WC gives Be2Cd3STe4 (space group #44) (P = 4 GPa) a calculated band gap of 0.99 eV.

GW (G0W0 from HSE06) gives SrMg2TeO6 (space group #148) (P = 2.5 GPa) a calculated band gap of 6.43 eV.

HSE06 gives cubic MgRbCl3 a calculated band gap of 5.63 eV.

MN15-L gives w-BN (uniaxial [11-20] strain of -1.5%) a calculated band gap of 5.41 eV. Experimentally, unstrained BN (hexagonal, P63/mmc) has a band gap of 6.0 eV (direct).

MVS predicts that NiAs-type BeSe has a calculated band gap of 1.16 eV. Measurements on BeSe (adamantine, F-43m) find a band gap of 4.3 eV (300 K).

r²SCAN gives intermetallic PtZn2 (space group #164) (constrained to the PtAu2 lattice) a calculated band gap of 0.00 eV.

HSE06 gives InGa3P4 (space group R3m) (on the lattice of InGa3As4) a calculated band gap of 1.23 eV.

HSE12 gives hexagonal Fe3Sn (uniaxial [1-100] strain of -1%) a calculated band gap of 0.00 eV.

vdW-DF3-opt1 gives WTiC2 (tungsten titanium carbide) (space group #166) a calculated band gap of 0.00 eV.

HSE06 gives IrCu3 (space group Pmmm) a calculated band gap of 0.00 eV.

MS-B86bl predicts that Lu3GaAlN5 (space group I4mm) (remark: doubtful: the gap is so narrow that the bands may be crossed or inverted) has a calculated band gap of 0.12 eV.

AM05 gives InHgF3 (indium mercury fluoride) (space group #221) a calculated band gap of 1.53 eV.

TASK predicts that Mg2Cd3S2Te3 (space group #44) has a calculated band gap of 2.28 eV.

HSE06 gives Pb3ZnSTe2Se (space group #6) (+2.4% [001] uniaxial strain, lateral dimensions fixed) a calculated band gap of 1.33 eV.

HSE12 gives montroydite (HgO) (space group #62) (+3.38% shear deformation between [100] and [001]) a calculated band gap of 2.99 eV. Experiment gives unstrained HgO (Pnma) a band gap of 1.9 eV (powder).

HSE06 gives CsRbLi2Br2Cl2 (space group #38) a calculated band gap of 5.60 eV.